Q: What does PBEsol give for TiSiC2 [P-4m2] (at 15 GPa)?
A: The volume is 10.9 Å³/atom.

Q: What does r²SCAN+D3(BJ) give for CO [Pnma] (remark: doubtful: two programs disagree under rVV10)?
A: The volume is 20.8 Å³/atom.

Q: What does r²SCAN give for Hg4SSe2Te [C2/m]?
A: The volume is 24.3 Å³/atom.

Task: estimate the PBEsol result for BaIr2Ru [R3m].
Answer: volume 23.5 Å³/atom

Task: estimate the r²SCAN+D4+SOC result for AgAu<sub>4</sub> [I4/mmm].
Answer: volume 17.1 Å³/atom

Task: estimate the HISS+SOC result for Pt<sub>6</sub>VW [P-6m2].
Answer: volume 14.7 Å³/atom

Q: What does PET-MAD-S 1.6 (machine-learned potential) give for BaP<sub>2</sub>Ti [C2/m]?
A: The volume is 22.9 Å³/atom.

Q: What does PET-OMAD-S (machine-learned potential) give for AuCu<sub>2</sub>Mg [I-4m2]?
A: The volume is 14.1 Å³/atom.

Task: estimate the PBEsol result for permingeatite (Cu<sub>3</sub>SbSe<sub>4</sub>).
Answer: volume 22.1 Å³/atom
Experiment gives Cu3SbSe4 (I-42m) a volume of 22.59 Å³/atom (diffraction).

Task: estimate the r²SCAN result for La6Sb3Se2S [C2/m].
Answer: volume 31.6 Å³/atom

Q: What does HSE12 give for Nb2Ru6B [Fm-3m]?
A: The volume is 13.4 Å³/atom.

Q: What does SCAN+rVV10 give for AlAs<sub>2</sub>Ga<sub>3</sub>Sb<sub>2</sub> [Pmm2]?
A: The volume is 25.6 Å³/atom.

Task: estimate the PBEsol result for As<sub>4</sub>Cd<sub>2</sub>SiSn [I-42m] (+2.4% axial strain in the [100] direction).
Answer: volume 25.9 Å³/atom

Task: estimate the PBEsol result for TlGa3Al2N6 [P3m1].
Answer: volume 11.9 Å³/atom

Task: estimate the AM05 result for D022 Al<sub>3</sub>Hf.
Answer: volume 16.9 Å³/atom

Task: estimate the optB86b-vdW result for Al<sub>5</sub>Ni [C2/m].
Answer: volume 14.8 Å³/atom